Calculated properties

Formula; Space group; Case; Functional; Result; lab value
cubic Mn-Ir compound MnIr7; Fm-3m; -; r²SCAN; "density 20.61 g cm⁻³; cohesion energy 6.76 eV per atom"; -
HfW2O8; C2/c; -; r²SCAN; r2SCAN-calculated ε_inf 4.31; -
chalcopyrite zinc tin arsenide; -; -; HSE; calculated band gap Eg 0.76 eV; band gap 0.7 eV (polycrystal, thermal gap from Arrhenius slope of high-temperature conductivity)
YAlGe; Cmcm; (130) surface; RPBE; O adsorption energy (RPBE) -1.628 eV; -
SrMg4Ga2; Cmmm; interstitial N; r²SCAN; "N–host binding energy for a single guest atom 1.22 eV; effective volume of one added nitrogen atom 0.7 Å^3; change in the cell's net magnetic moment due to a single nitrogen interstitial 0.00 μ_B"; -
tetragonal Bi3O2Se3; I4/mmm; start: r²SCAN; GW (G₀W₀@r²SCAN); calculated band gap Eg 1.03 eV; -
Cs8CoAu8I16Br7; P1; -; r²SCAN+rVV10; "shear modulus 5 GPa; modulus of elasticity 15 GPa"; -
rhombohedral IrAl31Sb8As24; R3m; -; r²SCAN+rVV10; "shear modulus 38 GPa; modulus of elasticity 98 GPa"; -
hexagonal Ta-Mn-Fe compound Ta2MnFe3; P63/mmc; -; r²SCAN; magnetization M 0.34 μB/atom; -
monoclinic hafnium zirconium carbide (HfZr5C6); C2/m; -; r²SCAN; bulk modulus B 233 GPa; -
honeycomb layered Na3Co2SbO6; -; -; r²SCAN; V/N 11.0 Å3/atom; -
rhombohedral HgIn4P4S; R3m; neutral S vacancy, S-rich; r²SCAN+rVV10; defect formation enthalpy ΔHf 1.89 eV; -